DFT results

When WIrO4 (Cmmm) is calculated with DFT (PBE), the heat of formation is -1.36 eV/atom. We ran PBE+D3(BJ) on a two-dimensional structure of ScVTe₁₀ (Amm2) (1-layer-thick film) and found that its heat of formation is -0.18 eV/atom. When ordered Sn₀.₂₅Ge₀.₇₅O₂ (P2) is calculated with SevenNet-l3i5 (machine-learned potential), the heat of formation is -1.56 eV/atom. When Nb2Mo2Se3S3 (Pm) is calculated with PET-OMat-S (machine-learned potential), the heat of formation is -0.76 eV/atom. We ran r2SCAN meta-GGA on spinel CuRh₂S₄ (Fd3̄m) (remark: doubtful: it includes the strain energy of another functional's geometry) and found that its heat of formation is -0.58 eV/atom. When Ti2TaNbRu8Al4 (I4/mmm) is calculated with PET-OMat-S (machine-learned potential), the heat of formation is -0.72 eV/atom. When Li3LaAg4 (Im-3m) is calculated with PET-OMAD-S (machine-learned potential), the heat of formation is -0.02 eV/atom. When NbW2 (P-3m1) is calculated with DFT (PBEsol), the heat of formation is -0.07 eV/atom. We ran DFT (PBEsol) on Hg2ZnCdTe4 (I-42m) and found that its heat of formation is -0.26 eV/atom. We ran PET-OMat-S (machine-learned potential) on L12 Ni3Fe (Pm-3m) and found that its heat of formation is -0.09 eV/atom. We ran r2SCAN meta-GGA on CaMgF4 (Pmmn) (remark: doubtful: it includes the strain energy of another functional's geometry) and found that its heat of formation is -3.94 eV/atom. When Sn2SSeTe2 (P3m1) is calculated with DFT-LDA, the heat of formation is -0.21 eV/atom. We ran DFT (PBE) on ordered LiTa₀.₅Nb₀.₅O₃ (R3) and found that its heat of formation is -2.67 eV/atom. We ran DFT (PBEsol) on CuInO₂ (P3m1) and found that its heat of formation is -0.90 eV/atom. We ran DFT (PBEsol) on HfZrCO (R3m) and found that its heat of formation is -1.87 eV/atom. We ran r²SCAN+D4 on As₄P₃I₃ (Cm) (remark: doubtful: it includes the strain energy of another functional's geometry) and found that its heat of formation is 0.21 eV/atom. We ran DFT (PBEsol) on Ga₂AlSbAs₂ (Cm) and found that its heat of formation is -0.25 eV/atom. When CdZn₂Te₂Se (P3m1) is calculated with PET-OMat-S+D3(BJ) (machine-learned potential), the heat of formation is -0.41 eV/atom. When ordered W₀.₅Mo₀.₅Se₂ (Pmmn) is calculated with MACE-MPA-0+D3(BJ) (machine-learned potential), the heat of formation is -0.65 eV/atom. When AlH3 (Fd-3m) is calculated with r2SCAN meta-GGA, the heat of formation is -0.06 eV/atom. In experiments on it, the formation enthalpy is -7.99 kJ/mol (by differential scanning calorimetry). When trigonal Cs₃Sb₂Br₉ is calculated with DFT (PBE), the heat of formation is -1.31 eV/atom. We ran AM05 on ilmenite CdSnO₃ and found that its heat of formation is -1.39 eV/atom. When TaNbC2 (P-6m2) is calculated with PW91 (remark: doubtful: it includes the strain energy of another functional's geometry), the heat of formation is -0.54 eV/atom. We ran r2SCAN meta-GGA on In₂Ga₃AlSb₅As (Cm) and found that its heat of formation is -0.24 eV/atom. When a two-dimensional structure of AlNbAs₂Br₂ (Pm) (1-layer-thick film) is calculated with PET-MAD-S 1.6+D3(BJ) (machine-learned potential) (remark: doubtful: it relaxed to a cell whose proportions differ from the given one's by over 8%), the heat of formation is -0.49 eV/atom. When PdPt2Ni (Pmmm) is calculated with MACE-MPA-0 (machine-learned potential), the heat of formation is -0.05 eV/atom. When ScNb₂VB₄ (Amm2) is calculated with DFT (PBE), the heat of formation is -0.66 eV/atom. When ordered Hf₀.₅Ti₀.₅O₂ (I4₁/amd) is calculated with DFT (PBEsol) (remark: doubtful: it includes the strain energy of another functional's geometry), the heat of formation is -3.22 eV/atom. In the lab, HfTiO4 (orthorhombic alpha-PbO2 type, disordered, Pbcn) shows a formation enthalpy of -2034 kJ/mol (powder, 298 K, oxide-melt solution calorimetry with tabulated oxide enthalpies). We ran PBE+D3(BJ) on a two-dimensional structure of Sb₂S₃ (C2/m) (1-layer-thick film) and found that its heat of formation is -0.29 eV/atom. We ran DFT (PBEsol) on Ga4AlSb5 (R3m) and found that its heat of formation is -0.12 eV/atom. When Pd₄Se (P4̄2₁c) is calculated with DFT (PBE) (remark: doubtful: it includes the strain energy of another functional's geometry), the heat of formation is -0.13 eV/atom. We ran SevenNet-0 (machine-learned potential) on a two-dimensional structure of ordered PtS₀.₅SeTe₀.₅ (P3m1) (1-layer-thick film) (remark: doubtful: it includes the strain energy of another functional's geometry) and found that its heat of formation is -0.36 eV/atom.